- NiCo2Ge2 [P-6m2], Pd substituting for Ni, 1 in 6: PBEsol+DMFT (remark: not the ground state) maximum PM-phase persistent d-shell moment 0.497 μ_B, max. instantaneous d moment 1.492 μ_B
- HgZn2S2Se [R3m], (11-20) facet, 7.9 Å thick layer: r²SCAN+D3(BJ) electron affinity (EA) 4.09 eV
- Hf2ZrTiTe8 [C2/m], nanosheet, 1 monolayer: HSE06+D3(BJ) computed band gap E_g 0.00 eV
- UCuBi2 [P4/nmm]: GGA-PBEsol (remark: not the ground state) net spin moment 0.60 Bohr magnetons per atom
- RuPdGa2 [P4/mmm], (110) facet, 6.5 Å thick layer: GGA-PBEsol DOS near E_F (about ±0.2 eV) 0.543 states/eV per atom
- Hf3ZrC2Sn2 [P3m1], neutral V(C) (next to 6 Hf), 32-atom simulation cell: r²SCAN DOS near E_F (about ±0.4 eV) 0.411 states/eV per atom
- ordered CdS0.375Se0.625 [P3m1], neutral V(Se) (site 1 of 5), 48-atom cell, chemical potentials of the pure elements: GGA-PBEsol formation energy 2.69 eV
- L10 AuCu [P4/mmm]: GGA-PBEsol ΔH_f -0.06 eV per atom; vs experiment: formation enthalpy -18 kJ/mol (at 320 K, by liquid tin solution calorimetry)
- NaLiMnI3Br [P1]: PET-OMat-S (machine-learned potential) V/N 40.5 Å3/atom
- Cr2CuAgSbS6 [C2]: HSE06 net spin moment 0.45 Bohr magnetons per atom
- FeCo6Al5 [C2/m]: r²SCAN DOS near E_F (about ±0.4 eV) 0.402 states/eV per atom, spin polarization around the Fermi energy 30.43 %, maximum local spin moment 3.023 μ_B
- WNi3 [I4/mmm], (100) surface, 5.3 Å film: GGA-PBEsol γ_surf 3.14 J m⁻²
- ScTi2N3 [Immm]: r²SCAN V/N 10.1 Å3/atom
- SnZrO3 [R-3], sheet, 2 layers: rVV10 hole eff. mass (directional harmonic avg.) 0.782 m_e
- ordered Mg0.5Cd0.5S [Cm], (010) facet, 6.1 Å thick layer: GGA-PBEsol electron affinity (EA) 3.66 eV
- AgGaSe2 [Pna21]: PET-OMAD-S (machine-learned potential) V/N 24.3 Å3/atom; vs experiment: AgGaSe2 (I-42d): volume 24.42 Å³/atom (diffraction)
- Pd5NiGeSi2 [Amm2], (010) surface, 5.6 Å film: r²SCAN+rVV10 γ_surf 1.80 J m⁻²
- SrMg2N2 [P4mm]: HSE06 computed maximum gap around the Fermi energy 2.102 eV, computed gap between the highest occupied and lowest unoccupied levels 2.102 eV
- Ca2Zn3Ga4Si [C222], Li substituting for Ga (site 2 of 3), 1 in 12: HSE06 DOS near E_F (about ±0.4 eV) 0.243 states/eV per atom
- Sc3AgIn2 [P-3m1]: GGA-PBEsol computed band gap E_g 0.00 eV
- ordered Zr0.2Ti0.8 [C2/m], Sc(Ti), substituted fraction x = 1/24: HSE12 DOS near E_F (about ±0.4 eV) 0.851 states/eV per atom
- Sc2S3 [Fddd], Sn(Sc) (site 2 of 2), substituted fraction x = 1/16: GGA-PBEsol substitution energy 4.47 eV
- MgZn2S2Te [Imm2]: HSE06 computed maximum gap around the Fermi energy 2.068 eV, computed gap between the highest occupied and lowest unoccupied levels 2.068 eV
- ordered WS1.5Te0.5 [P2/m], nanosheet, 2L: HSE06+D3 electron affinity (EA) 4.25 eV
- GeSi5 [R32], (10-11) facet, 11.1-Å-thick slab passivated with hydrogen: TASK valence band maximum below the vacuum level 4.75 eV
- MgY2Se3 [I4/mmm]: r²SCAN ΔH_f -1.81 eV per atom
- LaAuZn2Si [C2], Al substituting for Si, 1 in 5: GGA-PBEsol DOS near E_F (about ±0.4 eV) 0.409 states/eV per atom
- Cs2HOCl, (010) surface slab, slab thickness of about 9 Å, surface indexed in the ordered cell: HISS computed band gap E_g 5.36 eV
- Ni4Ag3 [I4/mmm]: r²SCAN net spin moment 0.38 Bohr magnetons per atom
- MgNbRuAl [F-43m]: PET-MAD-S 1.6 (machine-learned potential) Voigt–Reuss–Hill shear modulus 64.54 GPa, polycrystalline Young's modulus (Hill) 170.1 GPa, elastic tensor component C11 212.0 GPa, elastic tensor component C12 127.3 GPa, elastic tensor component C44 85.58 GPa, Poisson's ratio (Voigt–Reuss–Hill average) 0.318
- LiVF6 [C2/m], (100) facet, 11.3 Å thick layer: r²SCAN electron affinity (EA) 7.07 eV
- NiHgF6 [R-3], neutral Li(i), 32-atom simulation cell: r²SCAN+rVV10 computed maximum gap around the Fermi energy 1.230 eV, computed gap between the highest occupied and lowest unoccupied levels 0.020 eV